Calculated properties

trigonal MgCd2O3 (P-3m1), (0001) biaxial strain, ε_∥ = +1.5%, ε_⊥ = 0 / DFT (r2SCAN) / mean distance to the closest neighbouring atom: 2.273 Å / minimum first-shell coordination distance d_min of Mg: 2.194 Å / longest center-to-vertex distance in the Mg coordination polyhedron: 2.194 Å
ZnTe (zinc telluride), [110]–[001] shear strain: +1.5% / PET-OMAD-S (machine-learned potential) / average κ_L at 300 K: 25.59 W/(m K) / Tr(κ_L)/3 at 300 K with zero isotopic mass variance: 26.79 W/(m K) [experiment: unstrained ZnTe (cubic, F-43m): thermal conductivity = 0.18 W/(cm K) (300 K)]
B3 aluminium phosphide, (110) in-plane biaxial strain of -1% / hybrid DFT (HSE06) / calculated E_g: 2.2 eV [experiment: unstrained AlP (zincblende, F-43m): band gap = 2.41 eV (298 K, indirect)]
rhombohedral NiMoO3 (R-3), (0001) biaxial strain, ε_∥ = +2%, ε_⊥ = 0 / DFT-PBEsol / DOS near E_F (about ±0.2 eV): 0.425 states/eV per atom / electron spin polarization in an energy window around E_F: 23.16 % / largest atomic spin magnetic moment: 1.121 μ_B / strain energy: 11.03 meV per atom / mean in-plane stress σ_∥ (positive = tensile): 8.457 GPa
orthorhombic TiWO5 (Amm2) / DFT-PBEsol / E_f: -2.5 eV/atom
monoclinic BaMgTeSe (Pm) / SevenNet-l3i5 (machine-learned potential) / E_f: -1.4 eV/atom
InGa4P4Sb (R3m) / hybrid DFT (HSE06) / volume per atom: 23 A^3/atom
rhombohedral Na2Li2CaP2 (R-3m), -1.6% [1-100] uniaxial strain / TASK / calculated E_g: 2.3 eV
rhombohedral boron nitride, +1.5% [11-20] uniaxial strain / GFN1-xTB (tight binding) / volume per atom: 9 A^3/atom [experiment: unstrained BN (F-43m): volume = 5.91 Å³/atom (diffraction)]
cubic CaLaPdAg (F-43m) / MACE-MPA-0 (machine-learned potential) / B_0: 48 GPa
hexagonal Ni2SnSb (P-6m2), (0001) in-plane biaxial strain of +1.2% / DFT (r2SCAN) / calculated E_g: 0.0 eV
monoclinic Cu2Ga2SeSTe2 (C2) / SevenNet-l3i5 (machine-learned potential) / v_t (polycrystal): 1.983 km s⁻¹ / Debye temperature Θ_D from the average sound velocity: 228.4 K